Formula & Space group & expt. & Method & Remark & Calculated E$_{g}$^QP (G₀W₀) [eV] \\
\hline
BeGeN$_{2}$ & Pna2$_{1}$, #33 & BeGeN2 (Pmc21): band gap = 4.9 eV (powder, diffuse reflectance) & G0W0@r²SCAN & - & 5.49 \\
β-lutetium pyrosilicate & - & optical gap = 7.15 eV (10 K, exciton peak in synchrotron VUV luminescence excitation) & G0W0@r²SCAN & - & 7.60 \\
orthorhombic perovskite praseodymium gallate & - & - & G0W0@r²SCAN & 4f levels left out & 6.08 \\
AlGePo & R$\bar{3}$m, #166 & - & G0W0@r²SCAN & - & 0.77 \\